Calculated properties

tetradymite-type Sb2Te2Se; hybrid DFT (HSE06); calculated minimum direct band gap 0.39 eV; vs measured: band gap = 0.34 eV (296 K, optical transmission)
monoclinic CaWO4 (calcium tungsten oxide) [P2/c, monoclinic]; r2SCAN+U; calculated minimum direct band gap 4.18 eV
rhombohedral cesium lead trifluoride; PBE0; calculated minimum direct band gap 5.47 eV; theoretical density 5.79 g/cc; decomposition energy (negative if stable) -15 meV atom⁻¹; vs measured: CsPbF3 (Pm-3m): density = 6 g/cm³
triclinic CoCsCl4 [P-1, triclinic]; hybrid DFT (HSE06); calculated minimum direct band gap 3.13 eV
tetragonal AlVFe2 [I4/mmm, tetragonal]; DFT (r2SCAN); calculated minimum direct band gap 0.18 eV
CoRu2O6 [P-31m]; r2SCAN+U+rVV10; calculated minimum direct band gap 0.70 eV
alpha-tin(II) selenide; DFT (r2SCAN); calculated minimum direct band gap 1.10 eV; vs measured: smallest direct gap = 1.06 eV (orthorhombic layered, single crystal, 300 K, spectroscopic ellipsometry)
Na2Cu(SO4)2·2H2O [P21/c]; DFT (r2SCAN); calculated minimum direct band gap 1.68 eV
orthorhombic Hf2CuN3 [Cmcm, orthorhombic]; hybrid DFT (HSE06); calculated minimum direct band gap 0.53 eV; theoretical density 9.31 g/cc
triclinic AgKC2O5 [P1, triclinic]; r2SCANh; calculated minimum direct band gap 4.18 eV; theoretical density 3.43 g/cc; decomposition energy (negative if stable) 48 meV atom⁻¹
orthorhombic HfPbBaO4 [Pnma, orthorhombic]; HSEsol; calculated minimum direct band gap 3.94 eV; calculated band gap including spin-orbit coupling 3.40 eV; theoretical density 8.79 g/cc; decomposition energy (negative if stable) 127 meV atom⁻¹
orthorhombic Bi2YLiK2 [Ibam, orthorhombic]; hybrid DFT (HSE06); calculated minimum direct band gap 1.33 eV
rhombohedral BiAgP2Se6 [R-3, rhombohedral]; hybrid DFT (HSE06); calculated minimum direct band gap 2.08 eV; vs measured: smallest direct gap = 1.67 eV (at 20 K, by thermoreflectance, on a thin flake)
orthorhombic ZnLu2SrO5 [Immm, orthorhombic]; hybrid DFT (HSE06); calculated minimum direct band gap 4.85 eV
orthorhombic CuCs2F4 [Cmce, orthorhombic]; hybrid DFT (HSE06); calculated minimum direct band gap 5.19 eV
CaMn2N2 [P-4m2]; DFT (r2SCAN); calculated minimum direct band gap 0.19 eV